{"formula": "Ag4Bi3Sb", "sg": "P-6m2", "xc": "PBE", "computed band gap E_g [eV]": 0.00}
{"formula": "TiCoSi", "sg": "P-62m", "xc": "PBE", "cell volume per atom [Å^3/atom]": 13.0}
{"formula": "Ti-Ta-Nb-Ir compound Ti2Ta2NbIr5", "sg": "P4/mmm, No. 123", "xc": "PBE", "remark": "doubtful: it includes the strain energy of another functional's geometry", "formation enthalpy [eV atom⁻¹]": -0.67}
{"formula": "strontium titanium hafnium oxide (SrTi2HfO6)", "sg": "P4/mmm, No. 123", "xc": "SevenNet-l3i5 (machine-learned potential)", "softest optical mode frequency at q = 0 (negative if unstable) [1/cm]": -235.8}
{"formula": "GaAl3N4", "sg": "P3m1", "xc": "PBEsol", "formation enthalpy [eV atom⁻¹]": -1.29}
{"formula": "copper manganese bismuth selenide (CuMn2BiSe4)", "sg": "Cm, No. 8", "xc": "PET-OMat-S (machine-learned potential)", "remark": "without LO-TO splitting", "highest optical phonon frequency at Γ [1/cm]": 210}
{"formula": "SnP", "sg": "P-3m1", "xc": "PET-MAD-S 1.6 (machine-learned potential)", "single-crystal elastic constant C44 [GPa]": 24.75, "ν_VRH": 0.312, "isotropic aggregate V_P [km/s]": 3.608, "isotropic aggregate V_S [km/s]": 1.888, "elastic Debye temperature θ_D [K]": 213.6}
{"formula": "GeSi3O8", "sg": "P2/m, No. 10", "case": "+1% (010) biaxial strain", "xc": "PBEsol", "directionally averaged hole effective mass (harmonic mean) [m_e]": 1.276, "strain energy per atom [meV per atom]": 2.335, "average in-plane stress (σ_xx + σ_yy)/2 (tensile > 0) [GPa]": 4.456}
{"formula": "strontium aluminum zirconium oxide (SrAl2ZrO6)", "sg": "I-42m, No. 121", "xc": "mBJ", "directionally averaged hole effective mass (harmonic mean) [m_e]": 1.152}
{"formula": "scandium niobium germanide (ScNbGe2)", "sg": "Pmn2_1, No. 31", "case": "(100) biaxial strain, ε_∥ = +1.5%, ε_⊥ = 0", "xc": "PBE", "D(E) averaged from about 0.2 eV below to about 0.2 eV above E_F [states/eV per atom]": 0.294, "strain energy per atom [meV per atom]": 6.285, "average in-plane stress (σ_xx + σ_yy)/2 (tensile > 0) [GPa]": 3.831}
{"formula": "barium strontium titanium oxide (BaSrTi2O6)", "sg": "P4/mmm, No. 123", "case": "uniaxial strain ∥ [110]: -1%", "xc": "PBE", "cell volume per atom [Å^3/atom]": 12.6}
{"formula": "Ti2SiO", "sg": "Cmmm, No. 65", "xc": "PBE", "cell volume per atom [Å^3/atom]": 14.2}
{"formula": "InGaSTe", "sg": "Pm, No. 6", "xc": "PBE", "formation enthalpy [eV atom⁻¹]": -0.39}
{"formula": "4H-ZnS", "sg": "P6_3mc, No. 186", "xc": "LDA", "cell volume per atom [Å^3/atom]": 19.0, "observed": "volume 19.81 Å³/atom (4-layer polytype, diffraction)"}
{"formula": "hafnium zirconium vanadium nitride (HfZr2VN4)", "sg": "Pmm2, No. 25", "case": "AFM, alternating (010) planes", "xc": "PBE", "D(E) averaged from about 0.4 eV below to about 0.4 eV above E_F [states/eV per atom]": 0.406, "maximum local spin moment [μ_B]": 1.624, "energy relative to the ferromagnetically initialized configuration [meV per V atom]": -7.03}
{"formula": "Janus SnSSe", "sg": "P3m1, No. 156", "case": "(0001) biaxial strain, ε_∥ = +1.6%, ε_⊥ = 0", "xc": "HSE06@PBE", "computed band gap E_g [eV]": 1.41, "observed": "SnSSe (alloy, P-3m1): band gap 1.59 eV (nanostructure, diffuse reflectance)"}
{"formula": "platinum nickel silicide (PtNiSi2)", "sg": "Pmc2_1, No. 26", "xc": "PBE", "maximum first-shell bond length around silicon [angstrom]": 2.770}
{"formula": "B3 MgS", "xc": "LDA", "cell volume per atom [Å^3/atom]": 22.4, "observed": "MgS (Fm-3m): volume 17.61 Å³/atom (diffraction)"}
{"formula": "ZnSiN2", "sg": "R3m", "case": "-0.75% uniaxial strain along [11-20]", "xc": "PBEsol", "average strain perpendicular to the loading direction [%]": 0.200}
{"formula": "layered LiCoO2", "sg": "R-3m", "case": "+3% uniaxial strain along [0001]", "xc": "PBEsol", "softest optical mode frequency at q = 0 (negative if unstable) [1/cm]": 218.2}
{"formula": "cubic HfO2", "sg": "Fm-3m, No. 225", "case": "at 6 gigapascals", "xc": "MS2", "cell volume per atom [Å^3/atom]": 10.5, "observed": "HfO2 (Fm-3m) at ambient pressure: volume 11.15 Å³/atom (diffraction)"}
{"formula": "Sr5Ge3H", "sg": "I4/mcm, No. 140", "xc": "PET-OMAD-S (machine-learned potential)", "single-crystal elastic constant C44 [GPa]": 24.56, "ν_VRH": 0.237, "isotropic aggregate V_P [km/s]": 3.715, "isotropic aggregate V_S [km/s]": 2.182, "elastic Debye temperature θ_D [K]": 237.6}
{"formula": "yttrium lead titanium oxide (Y2PbTiO6)", "sg": "R32, No. 155", "xc": "PBEsol", "density ρ [g cm⁻³]": 6.044, "average distance from each atom to its closest neighbor [angstrom]": 2.031, "cell parameter a [angstrom]": 5.815, "unit cell dimension c [angstrom]": 14.89, "Ti-site bond length averaged over the 3 nearest neighbours [angstrom]": 1.811}
{"formula": "W-Re compound W7Re", "sg": "C2/m, No. 12", "xc": "optB88-vdW", "cell volume per atom [Å^3/atom]": 15.9}